C12H26N2O10 (P-1): theory against experiment

### Volume
| source | value | notes |
|---|---|---|
| expt. | 8.23 Å³/atom | 120 K, diffraction |
| r2SCAN+rVV10 | 7.85 Å³/atom | calculated |